DFT results

Calculations on GeO2 in #61 with HSE12 yield a calculated band gap of 4.76 eV. In the lab, GeO2 (rutile, P42/mnm) shows a band gap of 4.68 eV (10 K, optical absorption).
Calculations on CaGaN in P4/mmm with r2SCAN-L yield a calculated band gap of 0.00 eV.
Calculations on Cs3RbAu2AsP in #6 with HSE06 hybrid DFT yield a calculated band gap of 1.39 eV.
Calculations on SrMgZnGa2 in #119 ((110) in-plane biaxial strain of +1.5%) with HSE06 hybrid DFT yield a calculated band gap of 0.00 eV.
Calculations on Cu4SnSiS6 in Cm (-1.2% biaxial strain in the (001) plane) with r2SCAN meta-GGA yield a calculated band gap of 0.54 eV. Measurements on unstrained Cu2Sn0.5Si0.5S3 (alloy, Cc) find a band gap of 1.4 eV.
With DFT (PBEsol), we obtain for ordered MgSe0.2Te0.8 in #119 ((001) in-plane biaxial strain of -2%) a calculated band gap of 2.10 eV.
With DFT (PBEsol), we obtain for BaCaMg6La4 in #139 a calculated band gap of 0.00 eV.
With HSE06 hybrid DFT, we obtain for Ag2Zr2Zn in #139 a calculated band gap of 0.00 eV.
With r2SCAN+rVV10, we obtain for YPd5Ga in P4/mmm (on the lattice of YPd5Si) a calculated band gap of 0.00 eV.
With HSE06 hybrid DFT, we obtain for ordered PbS0.5Se0.5 in #12 ((001) in-plane biaxial strain of -2%) a calculated band gap of 0.45 eV. In experiments on unstrained PbS0.5Se0.5 (alloy, Fm-3m), the band gap is 0.33 eV (300 K).
Calculations on MgBe2As2 in #164 with GW (G0W0 from r2SCAN) yield a calculated band gap of 1.17 eV.
With HSE06 hybrid DFT, we obtain for R-Nb2O5 a calculated band gap of 3.85 eV. Experimentally, Nb2O5 (phase not stated) has a band gap of 3.4 eV (approximate).